Compound & Symmetry & System & Functional & Remark & Result & observed \\
\hline
InBN2 & R3m & at 10 GPa & PBEsol & - & volume 9.8 Å3/atom & - \\
Ge2Si & I-4m2 & +2% biaxial strain in the (110) plane & rev-vdW-DF2 & - & volume 23.3 Å3/atom & - \\
SnBi2Sb2Te7 & P-3m1 & at 0.5 GPa & PBEsol+D3(BJ) & doubtful: the gap is so narrow that the bands may be crossed or inverted & calculated band gap Eg 0.13 eV & - \\
Sc2PBr3 & P4/mmm & - & PBE & - & cell parameter a 5.381 Å; lattice parameter c 5.322 Å; density 3.887 g/cm^3; nearest-neighbor distance averaged over all atoms 2.671 Å & - \\
SnZrTi2O8 & Pmm2 & - & rigid-ion Morse (force field) & - & volume 11.7 Å3/atom & - \\
wurtzite indium mononitride & - & -1.5% uniaxial strain along [0001] & LAK & - & volume 16.1 Å3/atom & unstrained InN (P63mc): volume = 15.39 Å³/atom (diffraction) \\
Sc3Al2InN6 & C2/m & - & r2SCAN & - & calculated direct band gap 1.253 eV & - \\
Hf3TiO8 & P-43m & - & PBEsol & - & effective mass of electrons 2.07 m_e & - \\
Sr2HfTiO6 & Pmm2 & +2% uniaxial strain along [010], other dimensions held & PBEsol & - & strain energy Es 4.796 meV/atom; stress along the uniaxial loading direction (positive for tension) 6.135 GPa & - \\
hafnium monosilicide (HfSi) & F-43m & - & PBE & - & density 6.184 g/cm^3; nearest-neighbor distance averaged over all atoms 2.621 Å; cell parameter a 6.054 Å; minimum pair distance r_min around Hf sites 2.621 Å & HfSi (FeB type, Pnma): density = 10.27 g/cm³ \\
Ca2NiReO6 & I4/m & - & PBE+U & - & volume 11.8 Å3/atom & - \\
ZnC2Se2 & Pc & on the lattice of CdC2Se2 & PBEsol+D3(BJ) & doubtful & density of states within about 0.2 eV of the Fermi energy 0.025 states/eV per atom & - \\
In3GaTeSe3 & Cm & +1% uniaxial strain along [001] & PBE+D3(BJ) & doubtful: the gap is so narrow that the bands may be inverted & directional harmonic mean hole mass ⟨1/mh*⟩⁻¹ 0.091 m_e & - \\
CdSnMgO3 & Pmm2 & - & PBEsol & - & effective mass of electrons 0.38 m_e & - \\
nickelous oxide (NiO) & P42/mmc & +2% uniaxial strain along [100], other dimensions held & LDA & - & calculated band gap Eg 0.00 eV & unstrained NiO (rocksalt, Fm-3m): band gap = 3.8 eV (reflectance) \\
strontium tin oxide (SrSnO3) & Pm-3m & on the lattice of SrRuO3 & LAK & - & calculated band gap Eg 3.40 eV & unstrained SrSnO3 (Pnma): band gap = 3.93 eV \\
Fe3Ni4Pt & I4/mmm & - & PBE & - & net magnetic moment μ 1.40 Bohr magnetons per atom & - \\
tetragonal zirconium(IV) oxide & - & at 7.5 GPa & GW (G₀W₀@PBE) & - & calculated band gap Eg 5.58 eV & ZrO2 (tetragonal, P42/nmc) at ambient pressure: band gap = 5.8 eV \\
Tl3SbS3 & R3m & - & r2SCAN & - & lowest ω_opt(Γ) (< 0 if imaginary) 30.44 cm^-1; average high-frequency dielectric constant 8.322; isotropically averaged refractive index n(λ → ∞) 2.885 & - \\
AlB2P3 & Cmcm & at 2 GPa & LDA & - & calculated band gap Eg 0.00 eV & - \\
La2CdSi & Amm2 & - & WC & - & mean Fermi speed 2.039 10⁵ m/s & - \\
tantalum monoarsenide (TaAs) & I41md & -1% biaxial strain in the (001) plane & PBEsol & - & cell parameter a 3.398 Å; lattice parameter c 11.73 Å; density 12.55 g/cm^3; nearest-neighbor distance averaged over all atoms 2.592 Å; distance from arsenic to the closest atom in its first coordination shell 2.592 Å; largest As–ligand distance in the first coordination shell 2.593 Å & unstrained TaAs (body-centred tetragonal, I41md): a = 3.437, c = 11.656 Å (earlier structural studies) \\
SiGe & Cm & -0.8% biaxial strain in the (010) plane & PBE & without LO-TO splitting & highest-frequency Γ mode without LO–TO splitting 474 cm^-1 & Si0.5Ge0.5 (diamond-type random alloy, Fd-3m): highest zone-centre phonon = 490 cm⁻¹ (film, 300 K, Raman scattering) \\
In2SeS & R3m & - & HSE06@PBE & - & calculated band gap Eg 1.11 eV & - \\
Pb2HfTiO6 & P4/mmm & - & LDA & doubtful: it includes the strain energy of another functional's geometry & heat of formation -2.84 eV atom⁻¹ & - \\
zinc germanium dinitride (ZnGeN2) & P3m1 & +0.75% biaxial strain in the (0001) plane & PET-OMat-S+D3(BJ) (machine-learned potential) & - & volume 11.8 Å3/atom & unstrained ZnGeN2 (Pna21): volume = 11.40 Å³/atom (diffraction) \\
VMo2NbO8 & Pmmm & at 3 GPa & r2SCAN & doubtful & volume 10.8 Å3/atom & - \\
lithium iron(II) phosphate (LiFePO4) & I-4 & spins ferromagnetic & PBEsol & - & volume 11.9 Å3/atom & LiFePO4 (Pnma): volume = 10.39 Å³/atom (293 K, diffraction) \\
YScV2O6 & P-3m1 & spins alternating (0001) planes & PBE & - & volume 12.0 Å3/atom & - \\
TaVN2 & P-6 & at 4.5 GPa & PBEsol & - & density of states within about 0.4 eV of the Fermi energy 0.237 states/eV per atom & - \\
Ti4MoN5 & R-3m & - & MACE-MPA-0 (machine-learned potential) & - & volume 9.7 Å3/atom & - \\
Y3ScIn2N6 & Pmmm & +1% biaxial strain in the (001) plane & PBEsol & - & volume 13.5 Å3/atom & - \\